Simulation summary

thorium nitride fluoride (R-3m), +2.25% biaxial strain in the (0001) plane
functional: r2SCAN
remark: without LO-TO splitting
highest Γ-point phonon frequency: 571 cm⁻¹

Mg3SSe2 (Immm), -2% biaxial strain in the (001) plane
functional: DD-RSH-CAM
computed Eg: 3.0 eV

Mg6ZnGa (Pm-3)
functional: MS-PBEl
mean atomic volume: 21 A^3/atom

L12 Fe3Ga (Pm-3m)
functional: vdW-DF-cx
N(E) within ~0.2 eV of EF: 0.568 states/eV per atom
average band velocity magnitude at EF: 2.671 10⁵ m/s
spin polarization near the Fermi level: -5.84 %
largest atomic spin magnetic moment: 2.305 μ_B
measured: Fe3Ga (Fm-3m): ordered moment = 1.7 μB (for Fe)

Li2InAlS2Se2 (C2)
functional: PBEsol
lowest Γ-point phonon frequency excluding acoustic modes (imaginary reported as negative): 75.16 cm⁻¹
ε∞ (isotropic average): 5.235
directionally averaged long-wavelength refractive index: 2.288

RbSnInBr6 (P312)
functional: PBEsol
average electron effective mass: 0.86 m0

ruthenium aluminide (P4/mmm)
functional: HSE12s
N(E) within ~0.4 eV of EF: 0.624 states/eV per atom

AlNi4Sb (F-43m)
functional: r2SCAN
crystallographic density Dx: 8.334 g cm⁻³
mean nearest-neighbour (NN) spacing: 2.511 Å
lattice parameter a: 6.736 Å
average nearest-neighbor distance at the 16-coordinate Al site: 2.823 Å

LaYCu2 (Fm-3m)
functional: r2SCAN+SOC
remark: doubtful
average band velocity magnitude at EF: 4.083 10⁵ m/s

Ga2Al3N5 (R3m)
functional: r2SCAN+D3(BJ)-ATM
hole effective mass (harmonic mean over directions): 0.591 m0

Al4GaN5 (Immm)
functional: r2SCAN
average electron effective mass: 0.55 m0

PtAu2 (P-3m1)
functional: HSE06
computed Eg: 0.0 eV

Ge2As2O (Cmc21)
functional: SevenNet-l3i5 (machine-learned potential)
mean atomic volume: 24 A^3/atom

Si3GeTe4I4 (P1)
functional: PET-OMat-S+D3(BJ) (machine-learned potential)
remark: without LO-TO splitting
highest Γ-point phonon frequency: 464 cm⁻¹

Ga5Al2As4Sb3 (R3m), -1% biaxial strain in the (10-10) plane
functional: r2SCAN
lowest Γ-point phonon frequency excluding acoustic modes (imaginary reported as negative): 31.64 cm⁻¹

Ge3SnC4 (P-6m2)
functional: rev-vdW-DF2
mean atomic volume: 17 A^3/atom

GaAsSSe3 (P1), on the lattice of GaPSSe3
functional: HSE06
computed Eg: 1.7 eV

CoCr2SnO6 (R3)
functional: MACE-MPA-0 (machine-learned potential)
elastic stiffness c44: 79.42 GPa
ν_VRH: 0.316
longitudinal sound velocity vl (polycrystalline): 6.935 km s⁻¹
polycrystalline transverse sound velocity: 3.594 km s⁻¹
Debye temperature ΘD from the average sound velocity: 538.2 K

Ca3AuAl3Si2 (P-62m)
functional: SCAN
ΔEf: -0.7 eV atom⁻¹

IrGe (P213)
functional: HSE06
ΔEf: -0.3 eV atom⁻¹
measured: IrGe (Pnma): formation enthalpy = -66.2 kJ/mol (by direct synthesis calorimetry)

W2MoS5Se (Cm)
functional: LDA
remark: doubtful
average electron effective mass: 0.62 m0

Ba4Cd2Bi3As (Cm)
functional: r2SCAN
remark: doubtful: the gap is so narrow that the bands may be inverted
average electron effective mass: 0.08 m0

AlGaP2Te6Se2 (P1)
functional: r2SCAN+D3(BJ)-ATM
average electron effective mass: 0.47 m0

AuPd (I41/amd)
functional: LAK
remark: doubtful
average band velocity magnitude at EF: 4.210 10⁵ m/s

ScHfZnSn (P4mm)
functional: PET-OMat-S (machine-learned potential)
remark: without LO-TO splitting
highest Γ-point phonon frequency: 187 cm⁻¹

PNO (Cc), +1% biaxial strain in the (001) plane
functional: vdW-DF3-opt2
computed Eg: 5.1 eV

Bi2LuO4F (C2/m)
functional: BEEF-vdW
computed minimum direct band gap: 2.811 eV

LuCuSi (P63/mmc)
functional: r2SCAN
ΔEf: -0.7 eV atom⁻¹

Cs2K2Mg4SbAs3 (I4mm), -0.75% biaxial strain in the (001) plane
functional: r2SCAN
lowest Γ-point phonon frequency excluding acoustic modes (imaginary reported as negative): 49.98 cm⁻¹

AgHg2BSe4 (I-4), -0.8% biaxial strain in the (001) plane
functional: LC-ωPBE
computed Eg: 5.1 eV

tin monoselenide (Cmc21)
functional: N12-SX
computed Eg: 1.0 eV
measured: SnSe (Pnma): band gap = 0.9 eV (indirect)

CaRu2Ga3 (P6/mmm)
functional: HSE06
computed Eg: 0.0 eV